Computed values

With r²SCAN+rVV10, we obtain for Cr4C2SCl2 in P63/mmc a maximum local magnetic moment of 2.35 μ_B, a J_s of 0.00 T and a lowest energy among non-FM spin configurations, referenced to FM of -299 meV per magnetic atom.

Calculations on Cr3F7 in P-1 with r²SCAN+U yield a calculated lowest direct bandgap of 2.30 eV.

Calculations on ZnBe2O3 in Cmc21 with DD-r²SCANH with spin-orbit coupling yield a calculated band-gap energy of 7.44 eV.

Calculations on monoclinic Dy₂O₃ in No. 12 with HSE06 (remark: 4f levels left out) yield a calculated band-gap energy of 5.57 eV. As measured, Dy2O3 (Ia-3) has a band gap of 5.0 eV.

With r2SCAN, we obtain for full-Heusler MnPd₂Sb a maximum local magnetic moment of 4.26 μ_B, a J_s of 0.78 T, a magnitude of the spin polarization at the Fermi level of 8 % and a lowest energy among non-FM spin configurations, referenced to FM of 26 meV per magnetic atom. Experimentally, MnPd2Sb (Fm-3m) has an ordered moment of 4.4 μB (for Mn, magnetic and neutron diffraction study) and a saturation moment per atom of 1.1 μB (powder).

Calculations on 3R-MoSe₂ with DD-r²SCANH with spin-orbit coupling yield a calculated band-gap energy of 1.37 eV. In the lab, MoSe2 (R3m) shows an optical gap of 1.54 eV (nanostructure, 1 layer, photoluminescence).

Calculations on B₂Ti₂Zn in No. 127 with r2SCAN yield an atomic volume of 11.0 Å³/atom.

Calculations on Bi₃CoHf₅ in No. 193 with r2SCAN yield an atomic volume of 21.3 Å³/atom.

With r2SCAN, we obtain for ordered LuSn₁.₅Ge₀.₅ in No. 11 a crystal density of 9.10 g/cc, a ΔE vs. competing phases of 16 meV per atom, a crystal binding energy relative to isolated atoms of 4.25 eV per atom and a Fermi-level density of states of 0.38 per eV per atom.

Calculations on KAuF4 in C2/m with r2SCAN yield a net magnetization of 0.00 μB/atom.

With r²SCAN+rVV10, we obtain for NaRbSe₃ in No. 36 (treated as non-magnetic) a formation energy from the elements of -0.86 eV per atom.

With PBEsol, we obtain for N₂Pa in No. 70 a crystal density of 10.92 g/cc.